{"formula": "VCo2Si2", "sg": "#139", "xc": "PBEsol", "V/N [Å3/atom]": 12}
{"formula": "HfTe", "sg": "#109", "xc": "r2SCAN", "V/N [Å3/atom]": 23}
{"formula": "Al3Cu2", "sg": "#164", "xc": "PBEsol", "V/N [Å3/atom]": 15}
{"formula": "AgTa", "sg": "#221", "xc": "r2SCAN", "V/N [Å3/atom]": 18}
{"formula": "TeSeO4", "sg": "Pmc21", "xc": "r²SCAN+D3(BJ)", "V/N [Å3/atom]": 15, "observed": "TeSeO4 (P1): volume = 15.14 Å³/atom (diffraction)"}
{"formula": "FeAlY2I2", "sg": "#8", "xc": "rev-vdW-DF2", "V/N [Å3/atom]": 28}
{"formula": "TiP4", "sg": "#15", "xc": "MS0", "V/N [Å3/atom]": 17}
{"formula": "CoCr2Te4", "sg": "C2/m", "xc": "r2SCAN", "V/N [Å3/atom]": 23}
{"formula": "Al2GaPdLa", "sg": "#44", "xc": "PET-MAD-S 1.6 (machine-learned potential)", "V/N [Å3/atom]": 20}
{"formula": "CdZn2S3", "sg": "Cmc21", "xc": "MS1", "V/N [Å3/atom]": 22}
{"formula": "Re6Fe6AlGa3", "sg": "Fmm2", "xc": "PET-OMat-S (machine-learned potential)", "V/N [Å3/atom]": 14}
{"formula": "CdPb2O2BrCl", "sg": "#2", "xc": "r²SCAN+rVV10", "V/N [Å3/atom]": 22}
{"formula": "B5P2AsSb2", "sg": "#44", "xc": "PBEsol", "V/N [Å3/atom]": 14}
{"formula": "RbTlI2", "sg": "R3m", "xc": "HSE06", "V/N [Å3/atom]": 48}
{"formula": "NiV", "sg": "#65", "xc": "r2SCAN", "V/N [Å3/atom]": 12}
{"formula": "Ta2Pd3", "sg": "I4/mmm", "xc": "r2SCAN", "V/N [Å3/atom]": 16}
{"formula": "BiCu4Sr4Sb3", "sg": "#44", "xc": "PET-OMat-S (machine-learned potential)", "V/N [Å3/atom]": 27}
{"formula": "Ti2Cd2Tl3CsO8", "sg": "#81", "xc": "BEEF-vdW", "V/N [Å3/atom]": 20}
{"formula": "LiBSe2", "sg": "#122", "xc": "PBEsol", "V/N [Å3/atom]": 17}
{"formula": "ordered Cd0.75Hg0.25Te", "sg": "#38", "xc": "MS-PBEl", "V/N [Å3/atom]": 37}
{"formula": "MgSbTe2Br", "sg": "#12", "xc": "PBEsol", "V/N [Å3/atom]": 31}
{"formula": "Zn2PdAg3Mg2", "sg": "#69", "xc": "SG4", "V/N [Å3/atom]": 16}
{"formula": "Zn3Ta", "sg": "#194", "xc": "PET-MAD-S 1.6 (machine-learned potential)", "V/N [Å3/atom]": 15}
{"formula": "ZnBeTe2", "sg": "#8", "xc": "PBEsol", "V/N [Å3/atom]": 25}